{"formula": "Cd6S3Se2Te", "sg": "Cm", "case": "-1% [100] uniaxial strain", "xc": "LDA", "maximum distance from Cd to its first-shell neighbors [Å]": 2.749, "average strain perpendicular to the loading direction [%]": 0.371}
{"formula": "W2SSe3", "sg": "P3m1", "case": "+1% [1-100] uniaxial strain", "xc": "LDA", "calculated direct band gap [eV]": 1.276}
{"formula": "Co4NiSi10", "sg": "C2/m", "case": "-1.6% uniaxial strain along [001]", "xc": "PBE", "average DOS within approximately ±0.4 eV of the Fermi level [states/eV per atom]": 0.288, "E_strain [meV per atom]": 1.441, "σ (uniaxial, tension positive) [GPa]": -2.336}
{"formula": "In2Ga4P5As", "sg": "Cm", "case": "-3.6% [100] uniaxial strain, lateral dimensions fixed", "xc": "PBEsol", "direction-averaged hole mass mh (harmonic mean) [mₑ]": 0.235, "E_strain [meV per atom]": 13.10, "σ (uniaxial, tension positive) [GPa]": -5.181}
{"formula": "Na2Ge2Se5", "sg": "Cmcm", "case": "-1.6% uniaxial strain along [010]", "xc": "PBEsol", "volume [Å3/atom]": 27.0, "measured": "unstrained Na2Ge2Se5 (Cmcm): volume 27.66 Å³/atom (diffraction)"}
{"formula": "Ba3ZrSn2O9", "sg": "Cmmm", "xc": "PBE", "volume [Å3/atom]": 15.0}
{"formula": "SrSnNCl", "sg": "R3m", "xc": "PBEsol", "remark": "doubtful", "direction-averaged hole mass mh (harmonic mean) [mₑ]": 0.932}
{"formula": "CdCo2O4", "sg": "Pmmn", "xc": "PBE", "calculated E_gap [eV]": 0.36}
{"formula": "Cr2MnB2", "sg": "P4/mbm", "xc": "PBEsol", "remark": "not the ground state", "average DOS within approximately ±0.2 eV of the Fermi level [states/eV per atom]": 0.863, "spin polarization near the Fermi level [%]": 10.01, "largest on-site spin moment [Bohr magnetons]": 0.543}
{"formula": "Al2B4N3As3", "sg": "Amm2", "xc": "rev-vdW-DF2", "remark": "doubtful", "conduction-band effective mass [mₑ]": 0.66}
{"formula": "SnPt2S6", "sg": "P-31m", "xc": "PBE+D3(BJ)", "remark": "doubtful", "one-third of the trace of the high-frequency dielectric tensor": 11.04, "isotropically averaged refractive index n(λ → ∞)": 3.323}
{"formula": "SnGeC4", "sg": "P3m1", "xc": "LAK", "volume [Å3/atom]": 11.8}
{"formula": "TiMoN2", "sg": "P3m1", "xc": "HSEsol", "calculated E_gap [eV]": 0.00}
{"formula": "TaSbO5", "sg": "I4mm", "case": "2.5 GPa", "xc": "r2SCAN", "calculated E_gap [eV]": 2.67}
{"formula": "HgScF4", "sg": "R-3m", "xc": "PBEsol", "calculated E_gap [eV]": 0.00}
{"formula": "Li4ScNbN4", "sg": "P2/m", "xc": "PBE", "direction-averaged hole mass mh (harmonic mean) [mₑ]": 0.482}